compound  symmetry  case  theory  result  observed
tetragonal Zr2CuSb3 (zirconium copper antimonide)  P-4m2  compare: mixture  RPBE  V_RPBE 22.84 Å³/atom; RPBE formation energy -0.448 eV/atom  volume 22.51 Å³/atom (diffraction)
cubic Na2CaSiO4 (sodium calcium orthosilicate)  P213  compare: mixture  RPBE  V_RPBE 14.05 Å³/atom; RPBE formation energy -2.304 eV/atom  volume 13.08 Å³/atom (diffraction)
fluorite-type CuAl2  Fm-3m  compare: mixture  RPBE  V_RPBE 16.51 Å³/atom; RPBE formation energy -0.175 eV/atom  CuAl2 (I4/mcm): volume 14.96 Å³/atom (diffraction); CuAl2 (θ, I4/mcm): formation enthalpy -40.2 kJ/mol, or -0.139 eV/atom
YNi2RhPt2  Cmmm  compare: mixture  RPBE  V_RPBE 16.64 Å³/atom; RPBE formation energy -0.542 eV/atom; maximum local magnetic moment (RPBE) 0.00 μB  -
ThC4  C2/m  compare: mixture  RPBE  V_RPBE 12.41 Å³/atom; RPBE formation energy -0.029 eV/atom  -
monoclinic K3CuMo2O8 (potassium copper molybdenum oxide)  C2/c  compare: mixture  RPBE  V_RPBE 23.49 Å³/atom; RPBE formation energy -1.867 eV/atom  -
cubic Nb-Pd-Zn compound NbPdZn2  Fm-3m  compare: mixture  RPBE  V_RPBE 15.71 Å³/atom; RPBE formation energy -0.102 eV/atom; maximum local magnetic moment (RPBE) 0.38 μB  -
CsCl-type AgBr  Pm-3m  compare: structure  RPBE  V_RPBE 25.11 Å³/atom; RPBE formation energy -0.127 eV/atom  AgBr (Fm-3m): volume 24.04 Å³/atom (diffraction), formation enthalpy -100.37 kJ/mol (298 K)